Simulation summary

Task: estimate the r²SCAN+rVV10 result for Tl9NdTe6 (thallium neodymium telluride) (I4/m).
Answer: mean atomic volume 32.8 Å^3/atom

Task: estimate the HSE result for GaSiTe (R-3m).
Answer: calculated E_gap 1.59 eV

Task: estimate the r²SCAN result for interstitial Cl in CoNi3Si4 (P21/m).
Answer: partial atomic volume of a single added Cl atom 25.5 Å³ and Cl-induced change in net cell magnetic moment (one atom added) 0.00 μ_B

Task: estimate the HSE result for PtHg7As16 (platinum mercury arsenide) (P-1).
Answer: calculated E_gap 0.00 eV

Task: estimate the r²SCAN result for intermetallic Sc6CoRu5 (Immm).
Answer: ΔEf -0.52 eV atom⁻¹

Task: estimate the r²SCAN+rVV10 result for Hf3Ni3Sb4 (hafnium nickel antimonide) (I-43d).
Answer: calculated E_gap 0.66 eV

Task: estimate the the study of adsorption in HSE06+D4 (starting from r²SCAN's structures) result for a (110)-oriented surface of Mo3Al2C (molybdenum aluminum carbide) (P4132).
Answer: H* adsorption energy ΔE_ads (hybrid DFT, HSE06+D4) -1.03 eV

Task: estimate the r²SCAN result for the (110) surface of K4TeO5 (I4).
Answer: E_surf 0.36 J/m2

Q: What does r²SCAN give for ordered Sc2Se0.5S2.5 (C2/m)?
A: The high-frequency dielectric constant ε∞ (r2SCAN) is 7.32.

Q: What does r²SCAN give for ScRhO3 (scandium rhodium oxide) (P21/c)?
A: The density is 6.22 g/cc, the energy above the convex hull of competing phases is 2 meV per atom and the cohesive energy (E_coh) is 5.97 eV atom⁻¹.

Q: What does r²SCAN give for Dy2Sn2O7 (dysprosium tin oxide) (Fd-3m)?
A: The density is 8.00 g/cc and the energy above the convex hull of competing phases is -71 meV per atom.

Task: estimate the r²SCANh result for VBe16Sn7Ge8As32 (P-4).
Answer: ΔEf -0.24 eV atom⁻¹

Task: estimate the r²SCAN result for a (101)-oriented surface of Y7V8SbO32 (I-4).
Answer: E_surf 0.99 J/m2

Q: What does HSE give for Ca2HoTaO6 (calcium holmium tantalum oxide) (P21/c) (remark: 4f levels left out)?
A: The calculated E_gap is 5.70 eV.

Q: What does GW (G₀W₀@r²SCAN) give for rock salt ScN?
A: The calculated E_gap is 1.09 eV.
Experimentally, it has a band gap of 1.2 eV (rock salt, ARPES).

Task: estimate the RPBE result for a (001)-oriented surface of intermetallic Mg2HfIn3 (P4/mmm).
Answer: energy of hydrogen adsorption with the revised Perdew–Burke–Ernzerhof (RPBE) functional -0.43 eV, energy of oxygen adsorption with the revised Perdew–Burke–Ernzerhof (RPBE) functional -1.92 eV and RPBE adsorption energy of H relative to that of O 1.49 eV

Q: What does r²SCAN give for intermetallic Fe2Ni3 (Cmmm)?
A: The density is 8.66 g/cc, the energy above the convex hull of competing phases is 2 meV per atom, the cohesive energy (E_coh) is 4.77 eV atom⁻¹ and the DOS at EF is 0.54 per eV per atom.

Task: estimate the r²SCAN+rVV10 result for Hg2CdSeS2 (Cmc21).
Answer: ΔEf -0.39 eV atom⁻¹

Q: What does QSGW with the vertex give for Cu2CdO4 (copper cadmium oxide) (I41/a)?
A: The Eg (QSGW with vertex corrections) is 1.52 eV and the Eg^dir (QSGW + vertex) is 1.52 eV.

Task: estimate the r²SCAN+rVV10 result for Cu3PS4 (Pmn21) (remark: no self-trapped carrier was found).
Answer: EST (hole) 0.00 eV

Q: What does r²SCAN give for LaCo2Ge2 (I4/mmm)?
A: The equilibrium crystal shape (ECS) elongation is 1, the equilibrium crystal shape (ECS) flatness is 1.446, the Wulff-shape surface energy Σγ_hkl A_hkl/ΣA_hkl is 1.25 J/m2, the ΔEf (5 nm particle) is -0.357 eV atom⁻¹ and the sphericity Ψ of the equilibrium particle shape is 0.91.

Q: What does r²SCAN give for CuBe2GaTe4 (I-4)?
A: The mean atomic volume is 24.9 Å^3/atom.

Task: estimate the r²SCAN result for Hf3HgC (hafnium mercury carbide) (Cmcm).
Answer: density 13.85 g/cc, energy above the convex hull of competing phases -19 meV per atom, cohesive energy (E_coh) 6.03 eV atom⁻¹ and DOS at EF 0.45 per eV per atom

Q: What does the study of a defect (r²SCAN, against HSE06's band edges) give for the Fe_Sn defect in ordered ZnSn0.5Si0.5N2 (Pmn21)?
A: The ΔHf of the defect at EF = E_VBM + Eg/2 in its most favorable growth limit is 1.24 eV.